Compound & Symmetry & System & Theory & Volume per atom [Å³ per atom] & experiment \\
\hline
ScInAlN3 & I4mm & - & PBE & 11.2 & - \\
AgIn3 & P6_3/mmc, no. 194 & - & SevenNet-0 (machine-learned potential) & 27.4 & - \\
CaCd2As2 & P-3m1, no. 164 & -1.5% equibiaxial strain in (0001) & PBEsol+D3(BJ) & 22.0 & unstrained CaCd2As2 (P-3m1): volume = 23.99 Å³/atom (diffraction) \\
Mg2TaSb3O12 & Cmm2 & - & SCAN & 11.2 & - \\
Ag3BO3 & R32, no. 155 & uniaxially strained by +1.2% along [0001] & LDA & 12.5 & unstrained Ag3BO3 (R32): volume = 13.59 Å³/atom (diffraction) \\
L10 PdAu & - & - & EAM (force field) & 15.8 & - \\
Pb2HfSnO6 & Pmm2 & - & PET-OMat-S (machine-learned potential) & 14.4 & - \\
TiBiFe2O6 & R3, no. 146 & -1% equibiaxial strain in (0001) & CHGNet 0.3.0 (machine-learned potential) & 12.1 & - \\
Y2CdSe4 & P3m1, no. 156 & at 1.5 gigapascals & PET-MAD-S 1.6 (machine-learned potential) & 32.7 & - \\
AuNi3In2 & P-6m2, no. 187 & - & MACE-MPA-0 (machine-learned potential) & 17.2 & - \\
orthorhombic PtSi & Pnma & +1% uniaxial strain along [100] & PET-OMAD-S (machine-learned potential) & 14.9 & unstrained PtSi (Pnma): volume = 14.79 Å³/atom (diffraction) \\
In4AlP5 & R3m, no. 160 & -3% equibiaxial strain in (0001) & PBE & 24.1 & - \\
Zr2Fe3Ge & P63/mmc & -3.6% biaxial strain in the (0001) plane & CHGNet 0.3.0 (machine-learned potential) & 14.6 & - \\
InNbC2 & P3m1, no. 156 & P3m1 ordering, 12% unlike pairs & MACE-MPA-0 (machine-learned potential) & 15.1 & - \\
CsNb2VO8 & P-3, no. 147 & - & PBE+U & 20.1 & - \\
Cd2FeGeO5 & P4/nmm, no. 129 & - & PBE+U & 13.5 & - \\